Calculated properties

orthorhombic potassium peroxide (K2O2) (space group Cmce, no. 64) by DFT (r2SCAN) => lattice constant a 6.694 Å, lattice constant b 6.961 Å, lattice constant c 6.450 Å [lab value: a = 6.736, b = 7.001, c = 6.479 Å (diffraction, on the paper's own axes)]
orthorhombic RbH3Se2O6 (space group P212121, no. 19) by MS2 => formation energy -1.05 eV/atom
Tl3VS4 (space group I-43m) by DFT-LDA => formation energy -0.57 eV/atom
zinc-blende cadmium telluride by OFR2 => bulk modulus 42 GPa [lab value: bulk modulus = 42 GPa (cubic ZnS type, mean cation polyhedral modulus, equals crystal's by symmetry)]
cubic V4GaSe8 by MS2 => volume 20.1 Å³/atom [lab value: volume = 20.02 Å³/atom (diffraction)]
tetragonal intermetallic CeCoIn5 (space group P4/mmm, no. 123) by HSE06+D3 => formation energy -0.37 eV/atom
monoclinic BaKB5O9 (space group P21/c, no. 14) by r2SCANh => theoretical band gap 6.49 eV
orthorhombic Mg2GeSe4 (space group Pnma, no. 62) by vdW-DF3-opt2 => volume 24.0 Å³/atom
tetragonal cadmium silicon phosphide (CdSiP2) (space group I-42d, no. 122) by SCAN => theoretical least direct gap 1.61 eV [lab value: smallest direct gap = 2.75 eV (chalcopyrite, 300 K, electroreflectance)]
hexagonal lithium iodate (LiIO3) (space group P63, no. 173) by DFT (PBE) => lattice constant a 5.535 Å, lattice constant c 5.305 Å [lab value: a = 5.481 Å]
cubic intermetallic LaTi2Al20 (space group Fd-3m, no. 227) by r2SCANh => Debye temperature 605 K
inverse spinel nickel ferrite (space group Imma, no. 74) by DFT (PBE) => volume 10.3 Å³/atom
orthorhombic lead bromide, r2SCAN+rVV10 optimized structure by LC-ωPBE => theoretical least direct gap 8.87 eV [lab value: optical gap = 3.93 eV (8 K, two-photon excitation spectroscopy)]
tetragonal AuCsI3 perovskite, r2SCAN+rVV10 optimized structure by G0W0 from r2SCAN => theoretical least direct gap 0.91 eV [lab value: band gap = 1.06 eV (powder, optical absorption edge)]
β-NaFeO2-type lithium thiogallate, based on the r2SCAN crystal structure by r2SCAN with spin-orbit coupling => theoretical band gap 3.64 eV [lab value: band gap = 3.93 eV (300 K, optical absorption)]
Heusler SnMnRh2 (space group Fm-3m, no. 225) by DFT (r2SCAN) => formation energy -0.59 eV/atom
2-MnP4 (space group P-1) by optB88-vdW => formation energy -0.38 eV/atom
monoclinic YbKSiS4 (space group P21, no. 4) by revTPSS => formation energy -1.37 eV/atom
cubic ammonium chloride (NH4Cl) (space group P-43m, no. 215) by SCAN => formation energy -0.68 eV/atom [lab value: NH4Cl (solid, Pm-3m): formation enthalpy = -75.4 kcal/mol (298 K)]
monoclinic molybdenum dioxide (space group P21/c, no. 14) by AM05 => magnetic moment 0.00 μB/atom
monoclinic zinc tungstate by r2SCAN+D3 => lattice constant a 4.659 Å, lattice constant b 5.701 Å, lattice constant c 4.903 Å, cell angle β 90.48 degrees [lab value: a = 4.68, b = 5.712, c = 4.933 Å (wolframite, powder x-ray diffraction, on the paper's own axes)]
hexagonal europium gold antimonide (EuAuSb) (space group P63/mmc, no. 194) by RPBE => spin moment of Eu 6.88 μB
B1 potassium bromide by r2SCAN+D4 => formation energy -1.98 eV/atom [lab value: formation enthalpy = -393.9 kJ/mol (compiled standard enthalpy)]
alpha-manganese molybdate (space group C2/m, no. 12) by optB86b-vdW => theoretical least direct gap 1.39 eV